[PET-OMAD-S (machine-learned potential)] galena (lead(II) sulfide), uniaxial [110] strain of +1.5%: volume = 25.8 Å³/atom; vs measured: unstrained PbS (Fm-3m): volume = 25.86 Å³/atom (120 K, diffraction)
[HSE] rhombohedral BiFeO3 (space group R3c), +2.25% biaxial strain in the (0001) plane: calculated smallest direct gap = 3.212 eV, largest spin moment on one atom = 4.126 μB; vs measured: unstrained BiFeO3 (perovskite, R3c): ordered moment = 3.7 μB (for Fe, neutron diffraction)
[GGA-PBEsol] sodium niobium oxide (NaNbO3) (space group R3c, #161): density = 4.567 g/cm³, mean distance to the nearest neighbour = 1.998 Å, lattice constant a = 5.489 Å, lattice constant c = 13.70 Å, shortest distance from Nb to another atom = 1.895 Å; vs measured: a = 5.486, c = 13.73 Å (84 K, diffraction); NaNbO3 (lueshite, Pbcm): density = 4.44 g/cm³
[r²SCAN] YAl3O6 (space group R3, #146), uniaxial [0001] strain of +2.4%: energy relative to the unstrained cell = 4.827 meV/atom, uniaxial stress, positive in tension = 7.035 GPa
[GGA-PBE] SnSiO4 (space group P2, #3) (remark: doubtful: it includes the strain energy of another functional's geometry): formation energy = -1.99 eV/atom
[GGA-PBE] Ca2MgZn3O6 (space group R3), -1% biaxial strain in the (0001) plane: mean electron effective mass = 0.26 m_e
[SevenNet-l3i5 (machine-learned potential)] Sn3In2O6 (space group I4/mmm, #139) (remark: doubtful: it relaxed to a cell whose proportions differ from the given one's by over 8%): formation energy = -1.09 eV/atom
[r²SCAN] Heusler LiAg2In (space group Fm-3m), +1% uniaxial strain along [111]: density of states within about 0.2 eV of the Fermi level = 0.268 states/eV per atom, mean Fermi velocity = 12.89 10⁵ m/s, energy relative to the unstrained cell = 0.512 meV/atom, uniaxial stress, positive in tension = 1.083 GPa
[GGA-PBEsol] ZnGeSi2N4 (space group I-4, #82): density = 4.643 g/cm³, mean distance to the nearest neighbour = 1.857 Å, lattice constant a = 4.690 Å, lattice constant c = 8.137 Å, mean distance from the Zn site to its 4 nearest neighbours = 2.119 Å
[PBE0@PBE] M'-lutetium tantalate, uniaxial [010] strain of +1.5%: calculated smallest direct gap = 7.120 eV
[MACE-MPA-0+D3(BJ) (machine-learned potential)] PTO (PbTiO3) (space group P4mm, #99): volume = 13.0 Å³/atom; vs measured: volume = 12.63 Å³/atom (diffraction)
[GGA-PBE] CuFeRh2F12 (space group P-1, #2): largest spin moment on one atom = 3.791 μB
[MACE-MPA-0 (machine-learned potential)] LiGaO2 (space group Imma): energy relative to the R-3m order = 95.23 meV/atom
[GGA-PBE] CdZnAl4O8 (space group F-43m, #216): shear modulus (Hill average) = 79.04 GPa, Young's modulus (Hill average) = 206.9 GPa, elastic constant C11 = 244.8 GPa, elastic constant C12 = 148.1 GPa, elastic constant C44 = 109.9 GPa
[GW (G0W0 from PBE)] cubic LAO (space group Pm-3m, #221), uniaxial [111] strain of -3%: calculated smallest direct gap = 4.575 eV; vs measured: unstrained LaAlO3 (perovskite, R-3c): band gap = 5.6 eV
[PET-OMat-S (machine-learned potential)] MnFePd6 (space group P4/mmm, #123): formation energy = -0.19 eV/atom
[MS2] boron nitride (BN) (space group F-43m, #216): formation energy = -1.30 eV/atom; vs measured: formation enthalpy = -266.9 kJ/mol (powder, 298.15 K, fluorine bomb calorimetry)
[MEAM (force field)] MnCoNi6 (space group P4/mmm, #123), ε_biax = +0.8% in the (001) plane: energy relative to the unstrained cell = 0.946 meV/atom, mean in-plane stress, positive in tension = 1.710 GPa
[r²SCAN] SnReS2Se2 (space group P-6m2) (remark: doubtful: it includes the strain energy of another functional's geometry): formation energy = -0.09 eV/atom
[GGA-PBEsol] Heusler TmAu2In: lattice constant a = 6.883 Å, density = 13.81 g/cm³, mean distance to the nearest neighbour = 2.980 Å; vs measured: a = 6.856 Å (Heusler type, 298 K, cubic cell doubled relative to CsCl cell)
[MACE-MPA-0 (machine-learned potential)] Mg5CdO6 (space group Cmmm): volume = 10.5 Å³/atom
[SevenNet-0+D3(BJ) (machine-learned potential)] Ti5SiN8 (space group F-43m, #216) (remark: without LO-TO splitting): highest zone-center phonon frequency = 812 cm-1
[LDA] anti-CdI2-type dititanium oxide: volume = 11.6 Å³/atom
[PBE+rVV10L] TiRu3Al6 (space group Amm2, #38): density of states within about 0.2 eV of the Fermi level = 0.420 states/eV per atom